Calculated properties

DFT (LDA) predicts that Al3B3N5As (Amm2) has a ΔH_f of -0.7 eV atom⁻¹.

PET-OMAD-S (machine-learned potential) predicts that molybdenum titanium nitride (Mo2TiN3) (P2/m) has a volume per atom of 10 Å3/atom.

DFT-PBE gives rock-salt BaTe (Fm-3m) (remark: without LO-TO splitting) a top zone-centre optical mode of 92 cm-1.

DFT-r2SCAN predicts that barium gallium tantalum oxide (Ba2GaTaO6) (P4/mmm) has a ΔH_f of -3.0 eV atom⁻¹.

DFT-PBE predicts that ordered ZnS0.75Te0.25 (Cm) (under 8 GPa) has a volume per atom of 20 Å3/atom.

DFT-r2SCAN gives zinc-blende iron mononitride (+2.4% biaxial strain parallel to (001)) a volume per atom of 9 Å3/atom. In the lab, unstrained FeN (F-43m) shows a volume of 9.99 Å³/atom (diffraction).

DFT-PBEsol predicts that hafnium zirconium titanium oxide (HfZrTi2O8) (Pmm2) has a largest O–ligand distance in the first coordination shell of 2.179 angstrom.

DFT (LDA) predicts that GaAl2AsSb2 (Cm) has a conduction-band effective mass of 0.18 m0.

DFT-HSE06 gives ordered Al0.75In0.25N (Amm2) (Imm2-ordered) (remark: doubtful: it includes the strain energy of another functional's geometry) a ΔE relative to the P-43m configuration of 23.53 meV per atom.

DFT-PBEsol gives CuSbF4 (Cmmm) a volume per atom of 15 Å3/atom.

DFT-PBEsol predicts that PdNiGe2 (Pmn21) (+1.5% biaxial strain in the (001) plane) has an average DOS within approximately ±0.2 eV of the Fermi level of 0.295 states/eV per atom, a strain energy per atom of 3.597 meV per atom and a mean in-plane stress σ_∥ (positive = tensile) of 2.689 GPa.

PET-OMAD-S (machine-learned potential) gives Ag2HgSn intermetallic (F-43m) (remark: doubtful: the cell is unstable against strain in DFT) a C11 of 56.47 GPa, a C12 of 85.00 GPa and a C44 of 6.73 GPa.

DFT-PBE gives tungsten trioxide (WO3) (Pbca) a largest O–ligand distance in the first coordination shell of 1.963 angstrom.

DFT-PBEsol gives HfTi7Si7Ge (Pm) (+4.5% biaxial strain parallel to (001)) an average DOS within approximately ±0.4 eV of the Fermi level of 0.453 states/eV per atom, a strain energy per atom of 53.96 meV per atom and a mean in-plane stress σ_∥ (positive = tensile) of 11.82 GPa.

DFT-PBE gives CeNi4Si (Cmmm) (remark: doubtful) an average DOS within approximately ±0.2 eV of the Fermi level of 1.043 states/eV per atom.

MACE-MPA-0+D3(BJ) (machine-learned potential) predicts that tantalum tin titanium oxide (Ta2SnTiO8) (I-42m) has a lowest optical phonon frequency at Γ (imaginary shown as negative) of -181.5 cm-1.

DFT-PBEsol predicts that yttrium scandate (YScO3) (P63/mmc) has a calculated band gap of 3.2 eV. In the lab, YScO3 (phase not stated) shows a band gap of 5.8 eV (film, co-sputtered on Ge).

HSE06@PBE predicts that M'-type lutetium tantalate has a calculated minimum direct band gap of 6.363 eV.

DFT-PBEsol predicts that GeSc2Se2Te2 (Imm2) (-1% [010] uniaxial strain) has a calculated band gap of 0.2 eV.

GFN1-xTB (tight binding) gives NbWS4 (P-6m2) (at 1 GPa) an average DOS within approximately ±0.2 eV of the Fermi level of 0.730 states/eV per atom.

MACE-MPA-0 (machine-learned potential) gives HfNb4N5 (I4/mmm) (+0.75% uniaxial strain along [001]) a strain energy per atom of 0.667 meV per atom and a longitudinal stress in uniaxial tension (+) or compression (−) of 2.570 GPa.

PET-OMat-S (machine-learned potential) gives B2 SiRu a ΔH_f of -0.6 eV atom⁻¹. As measured, SiRu (phase not stated) has a formation enthalpy of -67 kJ/mol, or -0.347 eV/atom (298 K).

PET-MAD-S 1.6 (machine-learned potential) gives Sn2GeS3 (P-3m1) a volume per atom of 23 Å3/atom.

rVV10 gives CdGe2Cl6 (P-3m1) a C13 of 14.15 GPa, a C33 of 26.46 GPa, a C44 of 7.31 GPa and an isotropic Poisson ratio (VRH) of 0.305.